Simulation summary

r2SCAN+rVV10 gives a cubic YPt<sub>2</sub>(100)/hexagonal cobalt(10-10) junction a work of separation of 3.32 J m-2, a shortest nearest-neighbour distance across the interface of 2.41 Å and a work function of the film minus that of the substrate of -0.376 eV.
r2SCAN+rVV10 gives a tetragonal lanthanum oxychloride (001)/cubic silicon(110) junction, fit 2 a work of separation of 0.359 J m-2, a shortest nearest-neighbour distance across the interface of 2.27 Å and an interfacial dipole energy of -1.14 eV.
HSE06 + spin-orbit coupling gives the GaP<sub>1−x</sub>Sb<sub>x</sub> (x = 0.625)/aluminum phosphide interface grown on GaAs(110) a valence-band edge of the first layer above that of the second layer of 1.58 eV, a calculated band gap of the first layer of 0.621 eV and a calculated band gap of the second layer of 2.05 eV.
r2SCAN+rVV10 predicts that a cubic TiPtSn(110)/cubic silicon(110) junction has a work of separation of 2.60 J m-2, a shortest nearest-neighbour distance across the interface of 2.42 Å and an interfacial dipole energy of -0.660 eV.
r2SCAN+rVV10 predicts that monolayer PtSe2 on Ga(010) has an energy per unit area to separate the interface into unrelaxed slabs of 0.878 J m-2, an out-of-plane spacing between the 2D layer and the electrode of 2.38 Å, a WF of the contact of 4.87 eV and an E<sub>vac</sub>(with sheet) − E<sub>vac</sub>(without sheet) of -0.0196 eV.
r2SCAN+rVV10 with HSE06 band edges predicts that cubic calcium selenide (100) on top of rhombohedral RbHoSe<sub>2</sub>(10-11), fit 2 (remark: 4f levels left out) has a valence-band edge of the film above that of the substrate of 0.526 eV and a conduction-band edge of the film above that of the substrate of 0.809 eV.
r2SCAN+rVV10 gives a cubic rubidium hexachloroplatinate (111)/cubic thallium hexachloroplatinate (111) junction a work of separation of 0.379 J m-2, a shortest nearest-neighbour distance across the interface of 3.47 Å and an interfacial dipole energy of -0.506 eV.
r2SCAN+rVV10 with HSE06 band edges gives rhombohedral MgPdF<sub>6</sub>(0001) on top of hexagonal molybdenum ditelluride (0001) a valence-band edge of the film above that of the substrate of -3.49 eV and a conduction-band edge of the film above that of the substrate of -0.464 eV.
r2SCAN+rVV10 gives O<sub>12</sub>Te<sub>3</sub>W [R-3, rhombohedral] a theoretical density of 6.81 g/cm3, a signed distance to the hull of all other phases (positive above) of 9 meV per atom and an atomisation energy per atom of 4.47 eV/atom.
r2SCAN+rVV10 with HSE06 band edges predicts that cubic sodium(110) on a hexagonal magnesium telluride (10-10) substrate (remark: this method failed a lab check: a barrier's change between two metals on one substrate) has an n-type Schottky barrier of 0.934 eV and a p-type Schottky barrier of 2.18 eV.
r2SCAN+rVV10 with HSE06 band edges gives I4/mcm Nb5Si3(100) on Fm-3m CaO(100) (remark: this method failed a lab check: a barrier's change between two metals on one substrate) an n-type Schottky barrier of 1.58 eV and a p-type Schottky barrier of 3.73 eV.
r2SCAN+rVV10 gives a tetragonal Mo<sub>3</sub>B<sub>2</sub>(201)/cubic copper(I) iodide (110) junction (remark: this method failed a lab check: work of separation) a work of separation of 1.34 J m-2.
r2SCAN+rVV10 predicts that the 1L tin selenide/antimony(0001) interface has an energy per unit area to separate the interface into unrelaxed slabs of 0.364 J m-2, an out-of-plane spacing between the 2D layer and the electrode of 3.19 Å, a WF of the contact of 4.16 eV and an E<sub>vac</sub>(with sheet) − E<sub>vac</sub>(without sheet) of -0.0114 eV.
r2SCAN with HSE06 band edges gives a rhenium electrode on a-ZrO<sub>2</sub> (remark: a learned potential made the glass; doubtful) a p-type Schottky barrier of 3.61 eV.
HSE06 + spin-orbit coupling predicts that the In<sub>0.3125</sub>Ga<sub>0.6875</sub>As<sub>0.4375</sub>P<sub>0.5625</sub>/Al<sub>x</sub>Ga<sub>1−x</sub>As (x = 0.625) interface grown on GaAs(001) has a conduction-band edge of the second layer above that of the first layer of 0.286 eV, a valence-band edge of the first layer above that of the second layer of 0.127 eV, a calculated band gap of the first layer of 1.54 eV and a calculated band gap of the second layer of 1.95 eV.
r2SCAN+rVV10 with HSE06 band edges predicts that orthorhombic silicon disulfide (010) on top of orthorhombic AlInN<sub>2</sub>(100) [wurtzite (11-20)] has a valence-band edge of the film above that of the substrate of -1.27 eV and a conduction-band edge of the film above that of the substrate of 0.0923 eV.
r2SCAN+rVV10 predicts that an orthorhombic barium carbonate (101)/tetragonal strontium orthotitanate (001) junction has a work of separation of 0.638 J m-2, a shortest nearest-neighbour distance across the interface of 2.51 Å and an interfacial dipole energy of 0.168 eV.
r2SCAN+rVV10 with HSE06 band edges predicts that orthorhombic RuAl<sub>2</sub>(111) on top of cubic YNiBi(110) has a valence-band edge of the film above that of the substrate of 0.301 eV and a conduction-band edge of the film above that of the substrate of 0.676 eV.
r²SCAN gives niobium nitride [P-6m2, hexagonal] a shear modulus G of 218 GPa and a tensile modulus of 536 GPa. In the lab, NbN (hexagonal epsilon-NbN, P63/mmc) shows a shear modulus of 200.5 GPa (ceramic, 300 K, ultrasonic interferometry). In the lab, NbN (ε, hexagonal, P63/mmc) shows a Young's modulus of 480 GPa.
r2SCAN+rVV10 with HSE06 band edges gives cubic boron nitride (100) on top of orthorhombic cesium lead bromide (010) a valence-band edge of the film above that of the substrate of -0.621 eV and a conduction-band edge of the film above that of the substrate of 3.50 eV.
r2SCAN+rVV10 gives a tetragonal chromium dioxide (110)/tetragonal diplatinum silicide (100) junction, fit 2 a work of separation of 1.49 J m-2, a shortest nearest-neighbour distance across the interface of 1.66 Å and a work function of the film minus that of the substrate of 0.586 eV.
r²SCAN gives B<sub>5</sub>CoTa<sub>3</sub> [R32, rhombohedral] a bulk modulus of 307 GPa.
r2SCAN+rVV10 gives a cubic calcium fluoride (110)/cubic strontium manganite (110) junction a work of separation of 0.884 J m-2, a shortest nearest-neighbour distance across the interface of 2.28 Å and an interfacial dipole energy of -1.42 eV.
r2SCAN with HSE06 band edges predicts that Yb on BeTe(110) (remark: this method failed a lab check: a barrier's change between two contacts on one III–V crystal; this method failed a lab check: a barrier's change between two nitrides or other such compounds on Si or Ge) has an n-type Schottky barrier of 0.917 eV and a p-type Schottky barrier of 1.49 eV.
r2SCAN+rVV10 predicts that a tetragonal PrSF(001)/tetragonal NdSF(001) junction has a work of separation of 1.48 J m-2, a shortest nearest-neighbour distance across the interface of 2.93 Å and an interfacial dipole energy of -0.112 eV.
r2SCAN+rVV10 gives a hexagonal lanthanum(0001)/hexagonal zinc oxide (0001)B junction, fit 2 a shortest nearest-neighbour distance across the interface of 2.41 Å and an interfacial dipole energy of 0.603 eV.
r2SCAN+rVV10 with HSE06 band edges predicts that tetragonal molybdenum disilicide (110) on a hexagonal boron nitride (0001) substrate (remark: this method failed a lab check: a barrier's change between two metals on one substrate) has an n-type Schottky barrier of 2.39 eV and a p-type Schottky barrier of 3.12 eV.
r2SCAN+rVV10 gives a cubic lanthanum monosulfide (100)/cubic sodium(100) junction a work of separation of 0.639 J m-2, a shortest nearest-neighbour distance across the interface of 2.74 Å and a work function of the film minus that of the substrate of -0.591 eV.
r²SCAN gives YHf8Al3 [P4/mmm] a magnetic moment of 0.00 μ_B/atom.
r2SCAN+rVV10 gives P-4m2 InGaP2(100) [zincblende (110)] on Pnma YScO3(001) a work of separation of 1.51 J m-2, a shortest nearest-neighbour distance across the interface of 1.92 Å and an interfacial dipole energy of 1.40 eV.
r²SCAN gives CdIn<sub>5</sub>O<sub>12</sub>Sn<sub>2</sub> [R3, rhombohedral] a bulk modulus of 165 GPa.
r2SCAN+rVV10 with HSE06 band edges gives orthorhombic Bi<sub>2</sub>GeO<sub>5</sub>(100) on top of cubic strontium manganite (100) a valence-band edge of the film above that of the substrate of -0.419 eV and a conduction-band edge of the film above that of the substrate of 1.16 eV.